First-principles data

## hexagonal-diamond Ge (P63/mmc), Ni substituting for Ge, 1 in 48
sX-LDA results
remark: doubtful
computed widest DOS gap near the Fermi level E_F: 0.535 eV
cell spin magnetic moment: 0.000 μ_B

## AlScN2 (Pm), neutral missing nitrogen atom (v_N) (site 5 of 8), 32-atom simulation cell
OFR2 results
computed widest DOS gap near the Fermi level E_F: 1.949 eV
computed energy gap between occupied and unoccupied states: 0.000 eV

## WPtSrO6 (P312)
r2SCAN+D3(BJ)-ATM results
computed widest DOS gap near the Fermi level E_F: 2.227 eV
computed energy gap between occupied and unoccupied states: 2.227 eV

## CdCuAgSiS4 (I-4), antimony-on-sulfur substitution (Sb_S), on 1 of 16 sublattice sites
N12 results
remark: doubtful
computed widest DOS gap near the Fermi level E_F: 0.332 eV

## MnCaF6 (Fm-3m)
evGW0@r2SCAN results
computed widest DOS gap near the Fermi level E_F: 7.767 eV
computed energy gap between occupied and unoccupied states: 7.767 eV

## Zn6SeTe5 (Pmm2), lithium-on-zinc substitution (Li_Zn) (site 1 of 4), on 1 of 12 sublattice sites
vdW-DF-cx results
computed widest DOS gap near the Fermi level E_F: 1.230 eV
computed energy gap between occupied and unoccupied states: 0.000 eV

## Zn7HgSeTe7 (Pm), neutral mercury-on-zinc antisite (Hg_Zn) (site 2 of 7), 32-atom simulation cell
r2SCAN results
computed widest DOS gap near the Fermi level E_F: 0.975 eV
computed energy gap between occupied and unoccupied states: 0.975 eV

## CuYSrSe3 (P2_1/m), phosphorus-on-selenium substitution (P_Se) (next to 1 Cu), on 1 of 12 sublattice sites
HSE06 results
computed widest DOS gap near the Fermi level E_F: 1.373 eV
computed energy gap between occupied and unoccupied states: 0.000 eV

## double perovskite Ba2YSbO6 (Fm-3m), In substituting for Y, 1 in 4
SG4 results
computed widest DOS gap near the Fermi level E_F: 2.800 eV
computed energy gap between occupied and unoccupied states: 2.800 eV

## WSrO4 (C2/c), lead-on-strontium substitution (Pb_Sr), on 1 of 4 sublattice sites
optPBE-vdW results
computed widest DOS gap near the Fermi level E_F: 4.119 eV
computed energy gap between occupied and unoccupied states: 4.119 eV

## Ca2MgPAs (Cmc21)
HSE06 results
computed widest DOS gap near the Fermi level E_F: 2.054 eV
computed energy gap between occupied and unoccupied states: 2.054 eV

## AgNCO (P2_1/m), tantalum-on-silver substitution (Ta_Ag), on 1 of 8 sublattice sites
HISS results
remark: doubtful
computed widest DOS gap near the Fermi level E_F: 1.483 eV

## AlGaSc2N4 (I-4), indium-on-aluminum substitution (In_Al), on 1 of 4 sublattice sites
EV93 results
computed widest DOS gap near the Fermi level E_F: 3.102 eV
computed energy gap between occupied and unoccupied states: 3.102 eV

## AlHg2AgSe4 (I-42m)
HSE06 results
computed widest DOS gap near the Fermi level E_F: 0.952 eV
computed energy gap between occupied and unoccupied states: 0.952 eV

## Ga8P5Sb3 (R3), neutral missing phosphorus atom (v_P) (site 1 of 3), 32-atom simulation cell
HSE06 results
computed widest DOS gap near the Fermi level E_F: 0.281 eV
computed energy gap between occupied and unoccupied states: 0.000 eV

## Zn7HgSe8 (Pm), neutral missing selenium atom (v_Se) (site 5 of 8), 32-atom simulation cell
GW (G0W0@HSE06) results
computed widest DOS gap near the Fermi level E_F: 2.062 eV
computed energy gap between occupied and unoccupied states: 2.062 eV

## Ca2Al2O5 (Ima2), Y substituting for Ca, 1 in 8
DD-RSH-CAM results
computed widest DOS gap near the Fermi level E_F: 4.052 eV
computed energy gap between occupied and unoccupied states: 2.546 eV
cell spin magnetic moment: 1 μ_B

## Cs5CuBi2 (R-3m), neutral Bi-on-Cu antisite, 32-atom cell
DSH results
remark: doubtful
computed widest DOS gap near the Fermi level E_F: 0.643 eV
computed energy gap between occupied and unoccupied states: 0.643 eV

## Pb4S3Se (Pmm2), neutral selenium-on-sulfur antisite (Se_S) (site 1 of 2), 32-atom simulation cell
HSE06 results
computed widest DOS gap near the Fermi level E_F: 0.873 eV
computed energy gap between occupied and unoccupied states: 0.873 eV

## CaMg3O4 (Cmmm)
HSE06 results
computed widest DOS gap near the Fermi level E_F: 5.826 eV
computed energy gap between occupied and unoccupied states: 5.826 eV

## CdS (P6_3mc), neutral missing sulfur atom (v_S) (site 1 of 2), 32-atom simulation cell
PBEsol+D3(BJ) results
computed widest DOS gap near the Fermi level E_F: 1.323 eV
computed energy gap between occupied and unoccupied states: 1.323 eV
experiment: undoped CdS (phase not stated): band gap 2.4 eV (bulk crystal)

## SiS, neutral missing sulfur atom (v_S) in a sheet, 48-atom simulation cell
r2SCAN results
computed widest DOS gap near the Fermi level E_F: 0.528 eV
computed energy gap between occupied and unoccupied states: 0.528 eV

## CaBaO2 (Pnma), scandium-on-barium substitution (Sc_Ba), on 1 of 8 sublattice sites
PBE0 results
computed widest DOS gap near the Fermi level E_F: 3.652 eV
computed energy gap between occupied and unoccupied states: 1.126 eV
cell spin magnetic moment: 1 μ_B
largest local spin magnetic moment μ_spin: 0.064 μ_B

## Ga2Te5 (I4/m), nickel-on-tellurium substitution (Ni_Te) (4-fold site), on 1 of 20 sublattice sites
HSE06 results
computed widest DOS gap near the Fermi level E_F: 1.681 eV
computed energy gap between occupied and unoccupied states: 1.681 eV
experiment: Ga2Te5 (I4/m): smallest direct gap 1.36 eV (film, optical absorption corrected for scattering)

## ScAgSe2 (P-421m), Cl substituting for Se, 1 in 16
PBEsol results
remark: doubtful: the moment doesn't fit the electron count, so bands are partly filled on this k-mesh
computed widest DOS gap near the Fermi level E_F: 0.613 eV
computed energy gap between occupied and unoccupied states: 0.000 eV

## Ti2FeLiO6 (R3)
DD-r2SCANH results
remark: not the ground state
computed widest DOS gap near the Fermi level E_F: 3.618 eV
computed energy gap between occupied and unoccupied states: 3.618 eV
largest local spin magnetic moment μ_spin: 4.147 μ_B

## In2Rb2As2O (C2/m), nitrogen-on-oxygen substitution (N_O), on 1 of 4 sublattice sites
r2SCAN results
computed widest DOS gap near the Fermi level E_F: 0.533 eV
computed energy gap between occupied and unoccupied states: 0.533 eV

## M'-TaYO4 (P2/c), scandium-on-yttrium substitution (Sc_Y), on 1 of 4 sublattice sites
optB88-vdW results
computed widest DOS gap near the Fermi level E_F: 4.110 eV
computed energy gap between occupied and unoccupied states: 4.110 eV
experiment: TaYO4 (P2/c): optical gap 5.1 eV (at an unstated temperature, from absorption and luminescence, on a powder)

## MoW3Se4Te4 (P-6m2)
rVV10 results
computed widest DOS gap near the Fermi level E_F: 0.466 eV
computed energy gap between occupied and unoccupied states: 0.466 eV

## MgZnO2 (Pmc21), P substituting for O (next to 3 Mg and 1 Zn), 1 in 16
HSE06 results
computed widest DOS gap near the Fermi level E_F: 1.115 eV
computed energy gap between occupied and unoccupied states: 1.115 eV
cell spin magnetic moment: 1 μ_B
largest local spin magnetic moment μ_spin: 0.412 μ_B
experiment: Mg0.5Zn0.5O (alloy): band gap 4.5 eV (film, metastable solid solution)

## CuAgBa2Te2F2 (P-4m2), bismuth-on-tellurium substitution (Bi_Te), on 1 of 8 sublattice sites
WC results
computed widest DOS gap near the Fermi level E_F: 1.118 eV
computed energy gap between occupied and unoccupied states: 0.000 eV

## Sr2BaS3 (P-3m1), neutral missing barium atom (v_Ba), 24-atom simulation cell
HSE06 results
computed widest DOS gap near the Fermi level E_F: 3.178 eV
computed energy gap between occupied and unoccupied states: 0.000 eV
largest local spin magnetic moment μ_spin: 0.268 μ_B